{"compound": "orthorhombic VMoIrAu", "space_group": "#47", "method": "WC", "volume [Å³/atom]": 14.6}
{"compound": "hexagonal LaPd2Al", "space_group": "#194", "method": "PBEsol", "volume [Å³/atom]": 20.1}
{"compound": "monoclinic As2Se3", "space_group": "#12", "system": "under uniaxial strain of -1% in the [010] direction", "method": "rVV10", "volume [Å³/atom]": 25.0, "experimental value": "unstrained As2Se3 (C2/m): volume = 23.13 Å³/atom (diffraction)"}
{"compound": "orthorhombic Zr2RuSi2", "space_group": "#71", "method": "r²SCAN", "volume [Å³/atom]": 16.7}
{"compound": "cubic Fe3Ir", "space_group": "#223", "method": "r²SCAN", "volume [Å³/atom]": 12.9}
{"compound": "orthorhombic Sc4Zn3CdSn4", "space_group": "#44", "method": "r²SCAN", "volume [Å³/atom]": 20.5}
{"compound": "Sr2SiO4", "space_group": "I4/mmm", "method": "rigid-ion Morse (force field)", "volume [Å³/atom]": 12.5}
{"compound": "tetragonal NbRh3Ga2", "space_group": "#123", "method": "PET-OMat-S (machine-learned potential)", "volume [Å³/atom]": 14.6}
{"compound": "BaMg2P2", "space_group": "Fddd", "method": "PET-OMAD-S (machine-learned potential)", "volume [Å³/atom]": 25.0}
{"compound": "rhombohedral CsAuF6", "space_group": "#148", "system": "biaxially strained by -3% in the (10-10) plane", "method": "r²SCAN", "volume [Å³/atom]": 17.1}
{"compound": "monoclinic WAs2", "space_group": "#12", "system": "biaxially strained by -1% in the (001) plane", "method": "r²SCAN", "volume [Å³/atom]": 16.8}
{"compound": "rhombohedral KCO3", "space_group": "#167", "method": "MS2", "volume [Å³/atom]": 17.6, "experimental value": "KCO3 (P21/c): volume = 15.33 Å³/atom (diffraction)"}
{"compound": "alpha-GeTe", "space_group": "#160", "system": "biaxially strained by +1% in the (0001) plane", "method": "PET-MAD-S 1.6 (machine-learned potential)", "volume [Å³/atom]": 28.0, "experimental value": "unstrained GeTe (Fm-3m): volume = 26.81 Å³/atom (diffraction)"}
{"compound": "rhombohedral ZnHfAs2", "space_group": "#166", "method": "PBEsol", "volume [Å³/atom]": 19.1}
{"compound": "cubic AuZn", "space_group": "#198", "method": "r2SCAN+SOC", "volume [Å³/atom]": 15.8, "experimental value": "AuZn (Pm-3m): volume = 15.48 Å³/atom (diffraction)"}
{"compound": "tetragonal Ir3Ga2Al", "space_group": "#123", "system": "biaxially strained by -0.75% in the (001) plane", "method": "SevenNet-0 (machine-learned potential)", "volume [Å³/atom]": 14.2}
{"compound": "tetragonal Rb2KTcO4", "space_group": "#82", "system": "at 10 GPa", "method": "PBEsol", "volume [Å³/atom]": 16.0}
{"compound": "orthorhombic Fe5Ga", "space_group": "#65", "system": "biaxially strained by -1.6% in the (001) plane", "method": "PBEsol", "volume [Å³/atom]": 11.2}
{"compound": "orthorhombic Ti3Mg5", "space_group": "#47", "method": "r²SCAN", "volume [Å³/atom]": 20.1}
{"compound": "monoclinic I2Br", "space_group": "#5", "system": "under uniaxial strain of +3% in the [010] direction", "method": "HSE06+D3", "remark": "doubtful: it relaxed to a cell whose proportions differ from the given one's by over 8%", "volume [Å³/atom]": 45.9}
{"compound": "orthorhombic Hf2ZrGeO8", "space_group": "#21", "method": "r²SCAN", "volume [Å³/atom]": 13.1}
{"compound": "CaCu5-type SrPt5", "method": "HSE06", "volume [Å³/atom]": 18.6, "experimental value": "volume = 18.35 Å³/atom (diffraction)"}
{"compound": "trigonal SrCaAu2Sn2", "space_group": "#164", "method": "SevenNet-0 (machine-learned potential)", "volume [Å³/atom]": 26.4}
{"compound": "orthorhombic CaF2", "space_group": "#58", "method": "LDA", "volume [Å³/atom]": 14.8, "experimental value": "CaF2 (Fm-3m): volume = 13.59 Å³/atom (diffraction)"}